First-principles data

V3Fe2C2 (I4/mmm) / DFT-PBEsol / rigidity modulus 154 GPa / elastic modulus (E) 389 GPa
Ru3O5(OH) (Pmn21) / DFT-r2SCAN / rigidity modulus 99 GPa / elastic modulus (E) 259 GPa
K3OsNb2O9 (P63/mmc) / DFT-r2SCAN / rigidity modulus 94 GPa / elastic modulus (E) 230 GPa
U2Co2Al (P4/mbm) / DFT-r2SCAN / rigidity modulus 33 GPa / elastic modulus (E) 91 GPa
LiMnSb (P4/nmm) / r2SCAN+rVV10 / rigidity modulus 24 GPa / elastic modulus (E) 58 GPa
BN (F-43m) / DFT-r2SCAN / rigidity modulus 403 GPa / elastic modulus (E) 901 GPa; vs experiment: shear modulus 410 GPa (zincblende, ceramic, resonance ultrasound spectroscopy with micromechanics correction), Young's modulus 850 GPa (cubic, ceramic, 298 K)
Pb3Se2Cl2 (C2/m) / r2SCAN+rVV10 / rigidity modulus 9 GPa / elastic modulus (E) 24 GPa
Li3MnAl3O7 (Cm) / r2SCAN+U / rigidity modulus 102 GPa / elastic modulus (E) 251 GPa
PbHgO3 (R-3) / DFT-r2SCAN / rigidity modulus 20 GPa / elastic modulus (E) 56 GPa
LiBi2VO6 (Cc) / r2SCAN+rVV10 / rigidity modulus 25 GPa / elastic modulus (E) 64 GPa
MnZn2As2 (P42/nmc) / DFT-r2SCAN / rigidity modulus 31 GPa / elastic modulus (E) 79 GPa
β-TeO2 (Pbca) / DFT-r2SCAN / rigidity modulus 17 GPa / elastic modulus (E) 42 GPa; vs experiment: TeO2 (P41212): Young's modulus 45 GPa; TeO2 (tetragonal, P41212): shear modulus 20.15 GPa (298 K, Hill average from single-crystal constants, ultrasonic pulse)
Li5MgMn2N3S (Pc) / DFT-r2SCAN / rigidity modulus 53 GPa / elastic modulus (E) 129 GPa
monoclinic GeAs (C2/m) / r2SCAN+rVV10 / rigidity modulus 25 GPa / elastic modulus (E) 60 GPa
WRuIr2 (Cmcm) / DFT-r2SCAN / rigidity modulus 224 GPa / elastic modulus (E) 559 GPa
Ca21Bi8Br18 (Fm-3m) / DFT-r2SCAN / rigidity modulus 15 GPa / elastic modulus (E) 36 GPa